Formula  Symmetry  expt.  Functional  Remark  Volume per atom [Å3/atom]
InAlGa2P4  Cm  -  SevenNet-l3i5 (machine-learned potential)  -  22
hexagonal cadmium selenide  -  volume 28.05 Å³/atom (diffraction)  GGA-PBEsol  -  28
ZnGeN2  R3m  ZnGeN2 (Pna21): volume 11.40 Å³/atom (diffraction)  GGA-PBE  -  12
BaSrZr2O6  Amm2, orthorhombic  -  rigid-ion Morse (force field)  doubtful  15
MnFeNi4Pt2  P-4m2  -  PET-OMat-S (machine-learned potential)  -  13
PtNi2  P2_1/m, monoclinic  -  GGA-PBEsol  -  12
L12 LaTl3  -  -  GGA-PBEsol  -  28
HfZrSiGeO8  I-4m2, tetragonal  -  GGA-PBE  -  12
bismuth(III) selenide  Pnma, orthorhombic  volume 28.11 Å³/atom (diffraction)  GGA-PBEsol  -  27
SnGeSeTe  Pm, monoclinic  -  r²SCAN+rVV10  -  28
TaVO5  Pmc21  TaVO5 (Pnma): volume 16.19 Å³/atom (diffraction)  PET-OMat-S (machine-learned potential)  -  12
titanium  P6/mmm, hexagonal  Ti (P63/mmc): volume 17.66 Å³/atom (diffraction)  RPBE  -  18
CaHfO2F2  R3m, rhombohedral  -  SevenNet-l3i5 (machine-learned potential)  -  13
ThIr3B2  P6/mmm, hexagonal  volume 13.84 Å³/atom (diffraction)  r²SCAN  -  14
Sr2TiSnO6  I4/m, tetragonal  -  SevenNet-l3i5 (machine-learned potential)  -  13
Hf2GeSi3N8  Pm, monoclinic  -  GGA-PBE  -  13